{"compound": "Ga₂NSb", "space_group": "P-4m2", "method": "GGA-PBE", "Fermi velocity averaged over the Fermi surface [10⁵ m/s]": 6.138}
{"compound": "TiS", "space_group": "P-6m2", "system": "ε_[0001] = +2%, uniaxial", "method": "GGA-PBEsol", "Fermi velocity averaged over the Fermi surface [10⁵ m/s]": 2.446, "E_strain [meV atom⁻¹]": 4.936, "applied uniaxial stress (σ > 0 for tension) [GPa]": 5.609}
{"compound": "Mg3Bi", "space_group": "Pm-3m", "system": "on the lattice of Mg3Sb", "method": "LDA (VWN)", "remark": "doubtful", "Fermi velocity averaged over the Fermi surface [10⁵ m/s]": 9.958}
{"compound": "AuGaSe₂", "space_group": "P3m1", "system": "external pressure of 1 GPa", "method": "GGA-PBE", "remark": "doubtful", "Fermi velocity averaged over the Fermi surface [10⁵ m/s]": 3.055}
{"compound": "HfZrN₂", "space_group": "P-6m2", "method": "PW91", "remark": "doubtful", "Fermi velocity averaged over the Fermi surface [10⁵ m/s]": 4.620}
{"compound": "NiAg", "space_group": "P-6m2", "method": "LDA", "Fermi velocity averaged over the Fermi surface [10⁵ m/s]": 2.846}
{"compound": "NbRuMo₂", "space_group": "Fm-3m", "method": "GGA-PBE", "remark": "doubtful", "Fermi velocity averaged over the Fermi surface [10⁵ m/s]": 3.059}
{"compound": "delafossite PdCrO₂", "method": "GGA-PBE", "remark": "not the ground state", "Fermi velocity averaged over the Fermi surface [10⁵ m/s]": 2.986, "maximum local spin moment [μ_B]": 2.753, "measured": "ordered moment = 2.2 μB (for Cr, at 2 K, by neutron diffraction, on a single crystal)"}
{"compound": "β′-ZnAg", "space_group": "Pm-3m", "method": "GGA-PBEsol", "remark": "doubtful", "Fermi velocity averaged over the Fermi surface [10⁵ m/s]": 14.14}
{"compound": "L12 Pt3Ag", "space_group": "Pm-3m", "method": "LDA", "remark": "doubtful", "Fermi velocity averaged over the Fermi surface [10⁵ m/s]": 4.149}
{"compound": "CuAlO2", "space_group": "P3m1", "method": "LAK", "Fermi velocity averaged over the Fermi surface [10⁵ m/s]": 1.142}
{"compound": "Sn₃Sb", "space_group": "Pmmm", "method": "GGA-PBEsol", "remark": "doubtful", "Fermi velocity averaged over the Fermi surface [10⁵ m/s]": 9.287}
{"compound": "EuSiSb2", "space_group": "P3m1", "method": "GGA-PBE", "Fermi velocity averaged over the Fermi surface [10⁵ m/s]": 2.864, "maximum local spin moment [μ_B]": 6.906}
{"compound": "AgIn", "space_group": "R-3m", "method": "revPBE", "remark": "doubtful", "Fermi velocity averaged over the Fermi surface [10⁵ m/s]": 12.22}
{"compound": "B2 MnPd", "space_group": "Pm-3m", "method": "LDA", "remark": "not the ground state; doubtful", "Fermi velocity averaged over the Fermi surface [10⁵ m/s]": 4.471}
{"compound": "Li₃Ge", "space_group": "Fm-3m", "system": "in the In₃Ge lattice", "method": "GGA-PBEsol", "Fermi velocity averaged over the Fermi surface [10⁵ m/s]": 5.553}